When Sn2CdMg2S5 in I4/mmm, no. 139 is calculated with PET-OMat-S (machine-learned potential), the lowest optical phonon frequency at Γ (imaginary shown as negative) is 38.77 cm⁻¹.
When AlC in P63/mmc, no. 194 is calculated with r2SCAN, the lowest optical phonon frequency at Γ (imaginary shown as negative) is 173.3 cm⁻¹.
When MoWSe2Te2 in P3m1, no. 156 (+0.75% biaxial strain parallel to (0001)) is calculated with rVV10 (remark: without LO-TO splitting), the ω_max(Γ) is 314 cm⁻¹.
When an isolated sheet of V2Se3Te is calculated with HSE06 (remark: doubtful: the run may have ended in a false, metastable or unconverged electronic or spin state), the E_vac − E_VBM is 5.37 eV.
When SnPbAs2 in P-6m2, no. 187 is calculated with PET-MAD-S 1.6 (machine-learned potential) (remark: without LO-TO splitting), the ω_max(Γ) is 169 cm⁻¹.
When Ge3Si3N8 in Pm, no. 6 (-0.75% biaxial strain parallel to (001)) is calculated with r2SCAN, the volume per atom is 11.2 A^3/atom.
When RbCl in Pm-3m (+2.4% uniaxial strain along [110]) is calculated with PBEsol, the volume per atom is 29.7 A^3/atom. In experiments on unstrained RbCl (Fm-3m), the volume is 35.60 Å³/atom (diffraction).
We ran LDA on Mo3TiSe8 in Pmm2 and found that its volume per atom is 19.6 A^3/atom.
When an isolated sheet of ZrHfSe4 (+3% in-plane biaxial strain) is calculated with r2SCAN, the computed VBM–CBM gap is 1.18 eV.
When Li2SbNbO6 in R-3, no. 148 (under uniaxial strain of +1.5% in the [0001] direction) is calculated with HSE06@PBE, the computed VBM–CBM gap is 4.66 eV.
When Cu3S2 in P4mm is calculated with PET-OMAD-S (machine-learned potential), the volume per atom is 14.5 A^3/atom.
We ran PBEsol on YScIn2N4 in Cmmm and found that its average DOS within approximately ±0.4 eV of the Fermi level is 0.020 states/eV per atom.
When SiO2 in P6222, no. 180 (under uniaxial strain of +1.5% in the [1-100] direction) is calculated with HSE06, the computed minimum direct band gap is 7.721 eV. Measurements on unstrained SiO2 (P42/mnm) find an optical gap of 8.75 eV (single crystal, 290 K, optical absorption threshold).
When ZnBa2TeO6 in Fm-3m, no. 225 (+1% biaxial strain parallel to (001)) is calculated with PBEsol, the electron effective mass m* is 0.19 m0.
We ran PET-OMat-S (machine-learned potential) on Ge5SiN8 in R-3m, no. 166 and found that its volume per atom is 9.9 A^3/atom.
When β-GaS (+2% biaxial strain parallel to (0001)) is calculated with optB86b-vdW, the computed VBM–CBM gap is 1.06 eV. When unstrained GaS (beta polytype, hexagonal, P63/mmc) is measured, the band gap is 2.59 eV (77 K).
We ran r2SCAN on Sn in Imma, no. 74 (-4.5% biaxial strain parallel to (001)) and found that its average DOS within approximately ±0.2 eV of the Fermi level is 0.400 states/eV per atom, its mean Fermi speed is 13.27 10⁵ m/s and its mean in-plane stress (negative in compression) is -5.520 GPa.
We ran r2SCAN on Ge2ZrHfO6 in Amm2 and found that its computed VBM–CBM gap is 2.81 eV.
When Ni2Si in Pnma, no. 62 is calculated with PBE, the average DOS within approximately ±0.4 eV of the Fermi level is 0.418 states/eV per atom.
When SnLiSb in Cmc21, no. 36 (at the lattice parameters of LiZnSb) is calculated with PBE, the average DOS within approximately ±0.2 eV of the Fermi level is 0.299 states/eV per atom.
We ran PET-OMat-S (machine-learned potential) on matlockite-type NdOCl and found that its volume per atom is 18.9 A^3/atom. In the lab, it shows a volume of 18.25 Å³/atom (diffraction).
When KZnBi in P4/nmm is calculated with PBEsol+D3(BJ), the volume per atom is 27.7 A^3/atom.
We ran rVV10 on SnSiTe in P4/nmm, no. 129 (+1.6% biaxial strain parallel to (001)) (remark: doubtful) and found that its elastic strain energy is 3.694 meV/atom.
We ran PBEsol on Al2LaGe2 in P-3m1, no. 164 (-0.75% biaxial strain parallel to (0001)) and found that its computed VBM–CBM gap is 0.00 eV. Measurements on unstrained Al2LaGe2 (P-3m1) find a band gap of 0 eV (a metal, no gap).